Computed values

Compound; Space group; Functional; Result; expt.
monoclinic Ge2HfN4; Pm, monoclinic; DFT (PBEsol); electron effective mass 0.29 m₀; -
trigonal SnO2; P3_221, trigonal; DFT (PBE); "min. optical phonon freq. at Γ (imag. as negative) 94.09 cm⁻¹; average high-frequency dielectric constant 3.651; orientationally averaged refractive index in the long-wavelength limit 1.911"; "SnO2 (P42/mnm): electronic permittivity 4.05 (average over crystal directions); SnO2 (rutile, P42/mnm): refractive index 2.006"